DFT results

Crystal & Space group & System & Method & Remark & Result & measured \\
\hline
RuFeNiAl & F-43m & +1.6% uniaxial strain along [111] & PBE & - & lattice parameter a 5.898 Å; volumetric mass density 7.857 g/cm^3; average nearest-neighbor distance ⟨dNN⟩ 2.541 Å; smallest first-neighbour distance of aluminum 2.539 Å; longest Al–X distance (X = first-shell neighbor) 2.596 Å; average transverse strain -0.376 % & - \\
CaMgAsI & Pmm2 & +3% biaxial strain in the (001) plane & PBEsol & - & lattice parameter a 4.633 Å; b-axis length 4.850 Å; cell parameter along the c axis 6.449 Å; volumetric mass density 3.050 g/cm^3; average nearest-neighbor distance ⟨dNN⟩ 2.741 Å; smallest first-neighbour distance of calcium 2.805 Å & - \\
ScVH2 & Pmmm & - & PBEsol & - & lattice parameter a 2.882 Å; b-axis length 3.015 Å; cell parameter along the c axis 4.618 Å; volumetric mass density 4.051 g/cm^3; average nearest-neighbor distance ⟨dNN⟩ 1.823 Å & - \\
Pt2PdNiSi4 & Pm & +2% uniaxial strain along [001] & PBE & - & lattice parameter a 5.492 Å; b-axis length 3.507 Å; cell parameter along the c axis 6.075 Å; volumetric mass density 9.475 g/cm^3; average nearest-neighbor distance ⟨dNN⟩ 2.401 Å; smallest first-neighbour distance of nickel 2.371 Å & - \\
WTa3O8 & Pmmm & -0.8% uniaxial strain along [100] & PBE & - & lattice parameter a 2.823 Å; b-axis length 7.078 Å; cell parameter along the c axis 7.092 Å; volumetric mass density 10.02 g/cm^3; average nearest-neighbor distance ⟨dNN⟩ 2.021 Å; smallest first-neighbour distance of tantalum 2.017 Å & - \\
Sn2CO2 & I-4m2 & at 3 GPa & PBEsol & - & lattice parameter a 3.466 Å; cell parameter along the c axis 11.53 Å; volumetric mass density 6.749 g/cm^3; average nearest-neighbor distance ⟨dNN⟩ 2.030 Å; avg. NN distance at the Sn site (4 neighbors) 2.070 Å & - \\
InGa5Al2N8 & Cm & - & PBE & - & lattice parameter a 21.80 Å; b-axis length 3.235 Å; cell parameter along the c axis 5.620 Å; volumetric mass density 5.459 g/cm^3; average nearest-neighbor distance ⟨dNN⟩ 1.944 Å; cell angle beta (conventional cell) 104.9 degrees & - \\
ZnSiN2 & P-6m2 & at 6 GPa & PBE+D3(BJ) & - & lattice parameter a 3.116 Å; cell parameter along the c axis 5.222 Å; volumetric mass density 4.595 g/cm^3; average nearest-neighbor distance ⟨dNN⟩ 1.799 Å; smallest first-neighbour distance of zinc 1.799 Å; longest Zn–X distance (X = first-shell neighbor) 1.799 Å & - \\
ordered ScGa0.5Al0.5 & Cmmm & - & PBE & - & lattice parameter a 6.271 Å; b-axis length 7.765 Å; cell parameter along the c axis 3.145 Å; volumetric mass density 4.048 g/cm^3; average nearest-neighbor distance ⟨dNN⟩ 2.949 Å; smallest first-neighbour distance of gallium 2.949 Å & - \\
W4S7Se & Pm & -0.8% biaxial strain in the (001) plane & PBE+D3(BJ) & - & lattice parameter a 5.442 Å; b-axis length 3.144 Å; cell parameter along the c axis 12.27 Å; volumetric mass density 8.217 g/cm^3; average nearest-neighbor distance ⟨dNN⟩ 2.412 Å; smallest first-neighbour distance of tungsten 2.396 Å & - \\
La2CoNiBi & Pbam & - & PBE & - & lattice parameter a 7.550 Å; b-axis length 15.12 Å; cell parameter along the c axis 4.174 Å & - \\
Ni2CuSn & Ama2 & -1.2% biaxial strain in the (001) plane & PBEsol & - & lattice parameter a 4.189 Å; b-axis length 9.105 Å; cell parameter along the c axis 5.320 Å; volumetric mass density 9.809 g/cm^3; average nearest-neighbor distance ⟨dNN⟩ 2.528 Å; smallest first-neighbour distance of copper 2.499 Å & - \\
CoCuAl2 & P4/mmm & - & PBEsol & doubtful & lattice parameter a 2.855 Å & - \\
BaB6 & Pm-3m & - & PBEsol & - & lattice parameter a 4.253 Å; volumetric mass density 4.366 g/cm^3; average nearest-neighbor distance ⟨dNN⟩ 1.940 Å & a = 4.268 Å (diffraction), density = 4.32 g/cm³ \\
MgZnSi2N4 & Pc & +2% biaxial strain in the (001) plane & PBE & - & lattice parameter a 5.155 Å; b-axis length 5.398 Å; cell parameter along the c axis 8.144 Å; volumetric mass density 3.817 g/cm^3; average nearest-neighbor distance ⟨dNN⟩ 1.841 Å; smallest first-neighbour distance of zinc 2.072 Å & - \\
GaBP2 & R3m & - & PBEsol & - & lattice parameter a 3.509 Å; cell parameter along the c axis 17.58 Å; volumetric mass density 3.786 g/cm^3; average nearest-neighbor distance ⟨dNN⟩ 2.068 Å; smallest first-neighbour distance of boron 1.956 Å; longest B–X distance (X = first-shell neighbor) 2.113 Å & - \\
HgBe3S2Se2 & Pmm2 & +2% biaxial strain in the (010) plane & r2SCAN & - & lattice parameter a 3.724 Å; b-axis length 3.642 Å; cell parameter along the c axis 11.13 Å; volumetric mass density 4.946 g/cm^3; average nearest-neighbor distance ⟨dNN⟩ 2.246 Å; smallest first-neighbour distance of beryllium 2.173 Å & - \\
WGeSi & I4mm & - & PBE & - & lattice parameter a 3.285 Å; cell parameter along the c axis 8.082 Å; volumetric mass density 10.83 g/cm^3; average nearest-neighbor distance ⟨dNN⟩ 2.648 Å; smallest first-neighbour distance of tungsten 2.652 Å; longest W–X distance (X = first-shell neighbor) 2.763 Å & - \\
Sc3CoGe3 & Pnma & - & PBE & - & lattice parameter a 11.89 Å; b-axis length 4.046 Å; cell parameter along the c axis 10.27 Å & - \\
rock-salt PbSe & - & at 1 GPa & r2SCAN & - & lattice parameter a 6.141 Å; volumetric mass density 8.209 g/cm^3; average nearest-neighbor distance ⟨dNN⟩ 3.070 Å; smallest first-neighbour distance of selenium 3.070 Å; longest Se–X distance (X = first-shell neighbor) 3.070 Å; volumetric strain -1.825 % & PbSe (Fm-3m) at ambient pressure: a = 6.147 Å (300 K), density = 8.1 g/cm³ (300 K) \\
TaIrTe4 & Pmn21 & - & r²SCAN+D3(BJ) & - & lattice parameter a 3.781 Å; b-axis length 12.55 Å; cell parameter along the c axis 13.45 Å; volumetric mass density 9.194 g/cm^3; average nearest-neighbor distance ⟨dNN⟩ 2.692 Å; smallest first-neighbour distance of tellurium 2.646 Å & a = 3.75, b = 12.46 Å (STEM imaging and electron diffraction, on the paper's own axes) \\
HfSnS2Se2 & - & ultrathin sheet & r2SCAN & - & lattice parameter a 3.721 Å; b-axis length 6.538 Å; average nearest-neighbor distance ⟨dNN⟩ 2.579 Å; thickness between the outermost atoms 3.028 Å; smallest first-neighbour distance of sulfur 2.509 Å; longest S–X distance (X = first-shell neighbor) 2.736 Å & - \\
t-Se & - & -1.5% uniaxial strain along [11-20] & r²SCAN+D3(BJ) & doubtful & lattice parameter a 4.323 Å & unstrained Se (grey, hexagonal (A8), P3121): a = 4.364, c = 4.959 Å (293 K) \\
DyNi4P2 & P42/mnm & - & PBE & - & lattice parameter a 7.074 Å; cell parameter along the c axis 3.609 Å & - \\
Cu6FeGeS8 & F-43m & - & PBEsol & - & lattice parameter a 10.36 Å; volumetric mass density 4.577 g/cm^3; average nearest-neighbor distance ⟨dNN⟩ 2.225 Å; smallest first-neighbour distance of iron 2.178 Å; longest Fe–X distance (X = first-shell neighbor) 2.178 Å & - \\
4H-Ag & - & +1.5% uniaxial strain along [1-100] & PBEsol & - & lattice parameter a 2.899 Å; cell parameter along the c axis 9.303 Å; volumetric mass density 10.70 g/cm^3; average nearest-neighbor distance ⟨dNN⟩ 2.853 Å; smallest first-neighbour distance of silver 2.853 Å; longest Ag–X distance (X = first-shell neighbor) 2.899 Å & unstrained Ag (P63/mmc): a = 2.886, c = 10 Å (diffraction); unstrained Ag (cubic close-packed, Fm-3m): density = 10.5 g/cm³ \\
Sn2Si3Ge5 & Cm & - & PBEsol & - & lattice parameter a 13.55 Å; b-axis length 4.074 Å; cell parameter along the c axis 9.985 Å; volumetric mass density 4.737 g/cm^3; average nearest-neighbor distance ⟨dNN⟩ 2.453 Å; cell angle beta (conventional cell) 119.4 degrees & - \\
Co2FeAl & Fm-3m & - & PBEsol & - & lattice parameter a 5.624 Å; volumetric mass density 7.495 g/cm^3; average nearest-neighbor distance ⟨dNN⟩ 2.435 Å & a = 5.73 Å (bulk) \\
Bi2MnFeO6 & P4/mmm & at 16 GPa & PBE & - & lattice parameter a 3.758 Å; cell parameter along the c axis 7.573 Å; volumetric mass density 9.700 g/cm^3; average nearest-neighbor distance ⟨dNN⟩ 2.032 Å; smallest first-neighbour distance of manganese 1.879 Å; longest Mn–X distance (X = first-shell neighbor) 1.879 Å & - \\
LiLaCdSb2 & Pmmm & at 5 GPa & PBEsol & - & lattice parameter a 4.105 Å; b-axis length 4.241 Å; cell parameter along the c axis 6.689 Å; volumetric mass density 7.155 g/cm^3; average nearest-neighbor distance ⟨dNN⟩ 2.897 Å; avg. NN distance at the Sb site (5 neighbors) 2.833 Å & - \\
HfZr2N3 & P2/m & +0.75% biaxial strain in the (001) plane & PBE & - & lattice parameter a 5.656 Å; b-axis length 3.257 Å; cell parameter along the c axis 7.890 Å; volumetric mass density 9.207 g/cm^3; average nearest-neighbor distance ⟨dNN⟩ 2.280 Å; smallest first-neighbour distance of nitrogen 2.261 Å & - \\
TiMoS2Te2 & P3m1 & - & r²SCAN+D3(BJ) & - & lattice parameter a 3.433 Å; cell parameter along the c axis 13.03 Å; volumetric mass density 5.785 g/cm^3; average nearest-neighbor distance ⟨dNN⟩ 2.530 Å & - \\